{"compound": "InAl5Sb6", "space_group": "P31m, no. 157", "system": "-1.2% biaxial strain parallel to (10-10)", "method": "AM05", "volume per atom [Å³ per atom]": 30.0}
{"compound": "ScHf4N5", "space_group": "I4/m, no. 87", "method": "DFT-PBE", "electronic density of states near the Fermi level (within about 0.2 eV) [states/eV per atom]": 0.268}
{"compound": "Ga5AlN4P2", "space_group": "Cm", "system": "+2% biaxial strain in the (001) plane", "method": "DFT-PBE", "volume per atom [Å³ per atom]": 14.6}
{"compound": "Co2PtAl4", "space_group": "Cm, no. 8", "system": "with the lattice vectors of Co2NiAl4", "method": "WC", "net magnetization [Bohr magnetons per atom]": 0.05}
{"compound": "GeSiC2", "space_group": "P-6m2, no. 187", "method": "GW (G0W0 from PBEsol)", "calculated band gap [eV]": 2.15}
{"compound": "MgZnSe2", "space_group": "R-3m", "method": "PET-OMat-S (machine-learned potential)", "E_form [eV/atom]": -0.80}
{"compound": "Ga7BAs8", "space_group": "Pm, no. 6", "method": "HSE06@PBE", "calculated band gap [eV]": 1.13}
{"compound": "CoRuAl2", "space_group": "Fm-3m, no. 225", "method": "DFT-PBE", "average band velocity magnitude at E_F [10⁵ m/s]": 4.727, "Hill-averaged shear modulus G_H [GPa]": 111.9, "VRH Young's modulus [GPa]": 280.8, "c11 [GPa]": 321.6, "c12 [GPa]": 125.3, "c44 [GPa]": 122.1}
{"compound": "Sn3Si2GeO12", "space_group": "P2, no. 3", "system": "at a pressure of 2.5 GPa", "method": "HSE06@PBE", "calculated band gap [eV]": 3.70}
{"compound": "Ba2SnO4", "space_group": "Pnma, no. 62", "observed": "Ba2SnO4 (I4/mmm): volume = 16.17 Å³/atom (diffraction)", "method": "DFT-PBEsol", "volume per atom [Å³ per atom]": 18.6}
{"compound": "Sr2HfSnO6", "space_group": "I4/m, no. 87", "system": "under uniaxial strain of -2% in the [110] direction", "method": "DFT-PBE", "calculated E_g (direct) [eV]": 3.983}
{"compound": "AuZn2", "space_group": "I4/mmm, no. 139", "method": "DFT-PBE", "electronic density of states near the Fermi level (within about 0.2 eV) [states/eV per atom]": 0.259, "average band velocity magnitude at E_F [10⁵ m/s]": 12.00}
{"compound": "SnGe7", "space_group": "Amm2", "method": "PET-MAD-S 1.6 (machine-learned potential)", "lowest q = 0 optical phonon frequency ν_opt (minus sign if imaginary) [cm-1]": 46.88}
{"compound": "Ga4TeSe2S", "space_group": "Cm, no. 8", "method": "DFT-PBE", "volume per atom [Å³ per atom]": 25.4}
{"compound": "O'3-NaNiO2", "space_group": "C2/m, no. 12", "observed": "ordered moment = 1 μB (monoclinic Jahn-Teller distorted layered structure, powder, for Ni, neutron diffraction)", "method": "PBE+U", "largest atomic spin magnetic moment [μ_B]": 1.247}
{"compound": "InGa2AlAs4", "space_group": "Cm", "method": "DFT-PBEsol", "E_form [eV/atom]": -0.29}
{"compound": "wurtzite InN", "observed": "InN (F-43m): highest zone-centre phonon = 457 cm⁻¹ (film, Raman scattering)", "method": "AM05", "remark": "without LO-TO splitting", "highest phonon wavenumber at q = 0 (without LO–TO splitting) [cm-1]": 559}
{"compound": "TiHf2VO8", "space_group": "Pmmm, no. 47", "system": "with the lattice vectors of TiHf2NbO8", "method": "DFT (LDA)", "electronic density of states near the Fermi level (within about 0.4 eV) [states/eV per atom]": 0.249, "electron spin polarization in an energy window around E_F [%]": 92.68, "largest atomic spin magnetic moment [μ_B]": 0.994}
{"compound": "TiSSe", "space_group": "P3m1, no. 156", "method": "PBE+D3(BJ)", "c13 [GPa]": 14.93, "c33 [GPa]": 52.97, "c44 [GPa]": 20.23}
{"compound": "RuNi", "space_group": "P4/mmm", "system": "on the lattice of RuIr", "method": "PW91", "net magnetization [Bohr magnetons per atom]": 0.00}
{"compound": "GeSiO4", "space_group": "Fmmm, no. 69", "system": "at a pressure of 8 GPa", "method": "DFT (LDA)", "remark": "doubtful", "orientationally averaged effective hole mass (harmonic average) [mₑ]": 1.660}
{"compound": "Pb3Sn2Se2Te3", "space_group": "I4mm, no. 107", "system": "under uniaxial strain of +3% in the [110] direction", "method": "DFT-PBE", "remark": "doubtful: the k-points may have missed a band edge, or a crossing of bands", "calculated E_g (direct) [eV]": 0.303}
{"compound": "ScCdInO4", "space_group": "R3m, no. 160", "method": "SevenNet-0 (machine-learned potential)", "bulk modulus B [GPa]": 135}
{"compound": "rhombohedral BaTiO3", "space_group": "R3m, no. 160", "system": "-3% biaxial strain parallel to (0001)", "method": "DFT-PBE", "remark": "doubtful: the result may have an error that comes from the set-up or the analysis", "orientationally averaged effective hole mass (harmonic average) [mₑ]": 1.311}
{"compound": "VZr2TaSi4", "space_group": "Pmmm", "method": "DFT-PBE", "volume per atom [Å³ per atom]": 16.2}
{"compound": "3C-SiC", "space_group": "F-43m", "observed": "band gap = 2.2 eV (β (cubic, diamond-type))", "method": "GW (G0W0 from PBE)", "calculated band gap [eV]": 2.24}
{"compound": "Sn2TiS3Se3", "system": "sheet", "method": "DFT-HSE06", "remark": "doubtful", "electron affinity [eV]": 5.62}
{"compound": "KVF6", "space_group": "P4_2/mcm, no. 132", "method": "PBE+U", "calculated E_g sampled on the k-grid (possibly larger than the full-zone gap, set to 0 when less than 0.1 eV) [eV]": 3.26}
{"compound": "S", "space_group": "Pm-3m, no. 221", "observed": "S (Fddd): bulk modulus = 7.8 GPa (298 K)", "method": "DFT (LDA)", "bulk modulus B [GPa]": 102}
{"compound": "Li2TaNbO6", "space_group": "R3, no. 146", "method": "MACE-MPA-0 (machine-learned potential)", "volume per atom [Å³ per atom]": 11.0}
{"compound": "Ga2SeS", "space_group": "P-6m2, no. 187", "method": "PBE+D4", "volume per atom [Å³ per atom]": 22.5}
{"compound": "HfSiC2", "space_group": "P3m1, no. 156", "method": "DFT-PBEsol", "lowest q = 0 optical phonon frequency ν_opt (minus sign if imaginary) [cm-1]": 25.84}